SiCO4 (P21), Ga substituting for C, 1 in 4 / DFT (PBEsol) / substitution energy -1.12 eV
α-GeSe (Pnma), sheet, 4 layers / rev-vdW-DF2 / electron affinity 3.90 eV [lab value: GeSe (Pnma): electron affinity = 4.27 eV (ionisation energy less the band gap)]
(100)-oriented RuNbO4 surface (Cmmm), 13.0 Å thick film / optB88-vdW / work function 5.12 eV
rutile VO2 (P42/mnm), neutral vacancy on the vanadium sublattice, 24-site supercell / DFT (PBE) / density of states within about 0.4 eV of the Fermi level 0.308 states/eV per atom / spin polarisation near the Fermi level 63.46 % / net spin moment of the cell 2.995 μB / largest spin moment on one atom 0.972 μB
TaSnS4 (P-3m1) / r2SCAN+D3(BJ) / lattice constant a 3.518 Å / lattice constant c 11.82 Å
(0001)-oriented InGaO3 surface (R-3), 18.8 Å thick film / DFT (PBEsol) / ionization potential 6.23 eV
ordered Mg0.75Cd0.25 (P63/mmc), neutral vacancy on the Cd sublattice, 24-atom simulation cell, Cd-rich chemical potentials / PET-OMAD-S (machine-learned potential) / defect formation energy 1.13 eV
ordered PbS0.6Se0.4 (R-3m) / DFT (PBEsol) / volume 26.7 Å³ per atom
(11-20)-oriented ordered Cd0.5Zn0.5O surface (P3m1), 13.5 Å thick film / DFT (PBEsol) / mean distance to the nearest neighbour 1.989 Å / distance between the film's outermost nuclei 12.28 Å / shortest distance between two atoms 1.861 Å
hcp Li (P63/mmc), Cd substituting for Li, 1 in 48 / DFT-LDA / substitution energy -0.81 eV
(110)-oriented SrZn2Ag surface (P4/mmm), 7.3 Å thick film / RPBE / density of states within about 0.2 eV of the Fermi level 0.575 states/eV per atom
Mo3S4Se2, I-for-S substitution (site 3 of 4) in a sheet, sublattice concentration 1/12 / DFT (PBE) (remark: doubtful) / ionization potential 3.98 eV
(11-20)-oriented CuPt-ordered In0.5Ga0.5As surface (R3m), 6.2 Å thick film / r2SCAN+D4 / electron affinity 4.57 eV
TaSiC2 (P3m1), As-for-C substitution (next to 1 Si and 3 Ta), As doping level: 25% / DFT (PBEsol) / lattice constant a 3.211 Å / lattice constant c 12.17 Å / mean distance from the doped site to its 4 nearest neighbours 2.507 Å / change in volume per atom 11.68 %
La2WO6 (I-42m) / DFT (PBEsol) / lattice constant a 4.258 Å / lattice constant c 16.23 Å / density 6.297 g/cm³ / mean distance to the nearest neighbour 2.063 Å / mean distance from W to its 4 nearest neighbours 1.786 Å
(11-20)-oriented ordered AlP0.5As0.5 surface (P3m1), 5.9 Å thick film / DFT (PBE) / mean distance to the nearest neighbour 2.378 Å / distance between the film's outermost nuclei 4.498 Å / shortest distance between two atoms 2.324 Å